Calculated properties

hexagonal La2O2S [P-3m1]; DFT-PBEsol; formation energy per atom: -3.2 eV/atom [measured: formation enthalpy = -1724 kJ/mol (powder, average of compiled experimental values)]
AlGaIn6P2Sb6 [No. 44]; MS2 (remark: doubtful: it includes the strain energy of another functional's geometry); formation energy per atom: -0.1 eV/atom
hexagonal GeO2; DFT-PBE; formation energy per atom: -1.6 eV/atom [measured: formation enthalpy = -132.3 kcal/mol (hexagonal, α-quartz type, 298 K)]
AlCu2InO4 [No. 10]; r2SCAN+D3(BJ) (remark: doubtful: it includes the strain energy of another functional's geometry); formation energy per atom: -1.8 eV/atom
Pb4S4Se3Sn4Te [No. 139]; DFT (LDA); formation energy per atom: -0.5 eV/atom
NbReS8W2, 2D sheet; DFT-PBE (remark: doubtful: it includes the strain energy of another functional's geometry); formation energy per atom: -0.8 eV/atom
Rh3Se8 [No. 148]; DFT-r2SCAN (remark: doubtful: it includes the strain energy of another functional's geometry); formation energy per atom: -0.4 eV/atom
Ca3Cl8Mg [No. 12]; PBE+D3 (remark: doubtful: it includes the strain energy of another functional's geometry); formation energy per atom: -2.3 eV/atom
Al2As3Ga [No. 44]; SCAN (remark: doubtful: it includes the strain energy of another functional's geometry); formation energy per atom: -0.5 eV/atom
Br6Mg2Sn [No. 12]; TPSS (remark: doubtful: it includes the strain energy of another functional's geometry); formation energy per atom: -1.4 eV/atom
CsF6SnTl [No. 156]; DFT (LDA) (remark: doubtful: it includes the strain energy of another functional's geometry); formation energy per atom: -2.6 eV/atom
ordered TiSi0.5Ge0.5 [No. 10]; BLYP (remark: doubtful: it includes the strain energy of another functional's geometry); formation energy per atom: -0.3 eV/atom
BFe2 [No. 140]; DFT (LDA); formation energy per atom: -0.4 eV/atom [measured: formation enthalpy = -66.89 kJ/mol (powder, 298 K)]
MoTe4V [No. 51], 2D sheet, number of layers: 1; rev-vdW-DF2; formation energy per atom: -0.2 eV/atom
CuIn2 [No. 12]; DFT (LDA) (remark: doubtful: it includes the strain energy of another functional's geometry); formation energy per atom: 0.1 eV/atom
ordered PtSi0.25Ge0.75 [No. 6]; DFT-PBE; formation energy per atom: -0.5 eV/atom
CuAg3O2 [R-3m]; DFT-PBE; formation energy per atom: -0.2 eV/atom
AlNbO4 [Cmc21]; DFT-PBEsol; formation energy per atom: -2.7 eV/atom
FeCoSi4 [R-3m]; DFT-PBE; formation energy per atom: -0.4 eV/atom
S6ScTa [No. 6], 2D sheet, number of layers: 1; DFT (LDA); formation energy per atom: -1.1 eV/atom
AgInS2 [No. 33]; DFT (LDA) (remark: doubtful: it includes the strain energy of another functional's geometry); formation energy per atom: -0.5 eV/atom
As5GaIn5Sb [No. 8]; DFT-PBEsol; formation energy per atom: -0.2 eV/atom
ZrSnS2Se2 [Pm]; MACE-MPA-0+D3(BJ) (machine-learned potential); formation energy per atom: -0.9 eV/atom
NbS2Se2W [No. 187]; DFT (LDA) (remark: doubtful: it includes the strain energy of another functional's geometry); formation energy per atom: -0.9 eV/atom